First-principles data

compound, space group, system, method, remark, result, experiment
fcc Cu, -, -, DFT (LDA), -, density 9.702 g/cm3; average distance from each atom to its closest neighbor 2.487 Å; a-axis lattice constant 3.517 Å; average nearest-neighbor distance at the 12-coordinate Cu site 2.487 Å, "density = 8.9 g/cm³ (fcc), a = 3.615 Å (fcc)"
SrAu5, No. 191, -, DFT (LDA), -, density 14.79 g/cm3; average distance from each atom to its closest neighbor 2.841 Å; a-axis lattice constant 5.535 Å; cell parameter along the c axis 4.537 Å; average nearest-neighbor distance at the 18-coordinate Sr site 3.451 Å, "a = 5.627, c = 4.616 Å (diffraction)"
NaLiS, No. 194, -, DFT-PBEsol, -, density 1.964 g/cm3; average distance from each atom to its closest neighbor 2.577 Å; a-axis lattice constant 4.122 Å; cell parameter along the c axis 7.122 Å; average nearest-neighbor distance at the 12-coordinate Na site 2.972 Å, -
In4SbAs3, No. 25, -, DFT (LDA), -, density 5.832 g/cm3; average distance from each atom to its closest neighbor 2.628 Å; a-axis lattice constant 4.328 Å; lattice constant b 8.664 Å; cell parameter along the c axis 6.118 Å; average nearest-neighbor distance at the 4-coordinate Sb site 2.753 Å, -
V2HfCN2, P3m1, -, DFT-PBE, -, density 8.934 g/cm3; average distance from each atom to its closest neighbor 2.121 Å; a-axis lattice constant 3.055 Å; cell parameter along the c axis 14.73 Å; average nearest-neighbor distance at the 6-coordinate V site 2.114 Å, -
Al3P2As, No. 156, -, DFT-PBE, -, density 2.776 g/cm3; average distance from each atom to its closest neighbor 2.398 Å; a-axis lattice constant 3.945 Å; cell parameter along the c axis 9.667 Å; average nearest-neighbor distance at the 4-coordinate Al site 2.417 Å, -
Sn3Zr2TiO9, No. 38, -, DFT-PBEsol, -, density 5.923 g/cm3; average distance from each atom to its closest neighbor 2.004 Å; a-axis lattice constant 3.987 Å; lattice constant b 5.766 Å; cell parameter along the c axis 17.81 Å; average distance from the Sn site to its first coordination shell 2.416 Å, -
HfZr2TiN4, No. 66, -, DFT-PBEsol, -, density 8.692 g/cm3; average distance from each atom to its closest neighbor 2.204 Å; a-axis lattice constant 6.313 Å; lattice constant b 8.913 Å; cell parameter along the c axis 6.313 Å, -
InGaNSb, P2221, -, DFT-PBE, -, density 5.920 g/cm3; average distance from each atom to its closest neighbor 2.299 Å; a-axis lattice constant 5.075 Å; lattice constant b 6.995 Å; cell parameter along the c axis 5.062 Å; average nearest-neighbor distance at the 4-coordinate N site 2.134 Å, -
WNbSb2, No. 187, -, DFT-PBE, -, density 10.45 g/cm3; average distance from each atom to its closest neighbor 2.769 Å; a-axis lattice constant 3.580 Å; cell parameter along the c axis 7.450 Å; average nearest-neighbor distance at the 6-coordinate Nb site 2.811 Å, -
A-type Gd2O3, -, -, DFT-PBEsol, -, density 8.675 g/cm3; average distance from each atom to its closest neighbor 2.299 Å; a-axis lattice constant 3.705 Å; cell parameter along the c axis 5.835 Å; average nearest-neighbor distance at the 7-coordinate Gd site 2.393 Å, Gd2O3 (Ia-3): density = 7.61 g/cm³
Ge2Sc2Te5, No. 164, -, DFT-PBEsol, -, density 5.847 g/cm3; average distance from each atom to its closest neighbor 2.884 Å; a-axis lattice constant 4.120 Å; cell parameter along the c axis 16.87 Å; average nearest-neighbor distance at the 6-coordinate Sc site 2.928 Å, -
Ba2ZrSnO6, Fm-3m, -, DFT-PBEsol, -, density 6.742 g/cm3; average distance from each atom to its closest neighbor 2.244 Å; a-axis lattice constant 8.301 Å; average nearest-neighbor distance at the 6-coordinate Sn site 2.070 Å, -
CdAs2O6, P-31m, -, DFT-PBEsol, -, density 5.899 g/cm3; average distance from each atom to its closest neighbor 1.902 Å; a-axis lattice constant 4.880 Å; cell parameter along the c axis 4.889 Å; average nearest-neighbor distance at the 6-coordinate Cd site 2.312 Å, "a = 4.827, c = 4.866 Å (293 K, diffraction)"
YZn5, No. 191, -, DFT-PBEsol, -, density 7.144 g/cm3; average distance from each atom to its closest neighbor 2.624 Å; a-axis lattice constant 5.209 Å; cell parameter along the c axis 4.113 Å; average distance from the Zn site to its first coordination shell 2.567 Å, "a = 5.185, c = 4.382 Å (diffraction)"
TiVSi4, No. 22, -, DFT-PBE, -, density 4.349 g/cm3; average distance from each atom to its closest neighbor 2.502 Å; a-axis lattice constant 4.692 Å; lattice constant b 8.125 Å; cell parameter along the c axis 8.460 Å; average nearest-neighbor distance at the 10-coordinate V site 2.635 Å, -
CsPdCl3, No. 194, -, DFT-PBE, -, density 4.005 g/cm3; average distance from each atom to its closest neighbor 2.766 Å; a-axis lattice constant 7.358 Å; cell parameter along the c axis 6.113 Å; average nearest-neighbor distance at the 6-coordinate Pd site 2.538 Å, -
AgV2Sb3, P-4m2, -, DFT-PBEsol, -, density 8.338 g/cm3; average distance from each atom to its closest neighbor 2.769 Å; a-axis lattice constant 3.781 Å; cell parameter along the c axis 8.012 Å; average nearest-neighbor distance at the 9-coordinate V site 2.838 Å, -
MoRe3, P63/mmc, -, DFT-PBEsol, -, density 18.37 g/cm3; average distance from each atom to its closest neighbor 2.749 Å; a-axis lattice constant 5.518 Å; cell parameter along the c axis 4.489 Å; shortest Mo nearest-neighbor distance 2.756 Å, -
orthorhombic perovskite TiFeO3, -, -, DFT-PBEsol, -, density 5.135 g/cm3; average distance from each atom to its closest neighbor 1.968 Å; a-axis lattice constant 5.199 Å; lattice constant b 7.406 Å; cell parameter along the c axis 5.096 Å; shortest Fe nearest-neighbor distance 1.999 Å, "TiFeO3 (rhombohedral, R-3): density = 4.72 g/cm³ (298 K)"
Bi2FeAlO6, No. 146, +2.4% uniaxial deformation along [1-100], DFT-PBE, not the ground state, density 7.926 g/cm3; average distance from each atom to its closest neighbor 1.980 Å; minimum distance from Bi to its nearest neighbors 2.217 Å; average transverse strain -0.451 %, -
B2 TiZn, Pm-3m, -, DFT-PBE, -, density 6.065 g/cm3; average distance from each atom to its closest neighbor 2.721 Å; a-axis lattice constant 3.142 Å; average nearest-neighbor distance at the 8-coordinate Zn site 2.721 Å, a = 3.146 Å (B2 (CsCl type))
InAlPBi, No. 25, -, DFT-PBE, -, density 5.423 g/cm3; average distance from each atom to its closest neighbor 2.578 Å; a-axis lattice constant 4.287 Å; lattice constant b 4.388 Å; cell parameter along the c axis 6.214 Å; average nearest-neighbor distance at the 4-coordinate Bi site 2.797 Å, -
Na6VWO8, No. 3, -, DFT-PBEsol, -, density 4.484 g/cm3; average distance from each atom to its closest neighbor 2.031 Å; a-axis lattice constant 5.347 Å; lattice constant b 6.444 Å; cell parameter along the c axis 5.715 Å; interaxial angle β in the conventional cell 109.7 degrees, -